| Formula | Space group | Functional | Volume [Å³/atom] | experiment |
|---|---|---|---|---|
| monoclinic Hf3N5Nb | Cm | r²SCAN | 12.2 | - |
| monoclinic Cu9K2S6 | Cm | r²SCAN | 17.5 | - |
| tetragonal LaSnZr | I4/mmm | r2SCAN+rVV10 | 29.1 | - |
| cubic cesium permanganate (CsMnO4) | F-43m | r2SCAN+U | 20.7 | CsMnO4 (Pnma): volume = 19.32 Å³/atom (diffraction) |